Q: What does r2SCAN meta-GGA give for Ga2PAs (#8) ((100) in-plane biaxial strain of -1%)?
A: The computed bandgap is 1.53 eV.
Experimentally, unstrained Ga2PAs (alloy, F-43m) has a band gap of 2.0 eV (300 K).

Q: What does DFT (PBE) give for Al3AsSb2 (P3m1)?
A: The atomic volume is 27.9 Å^3/atom.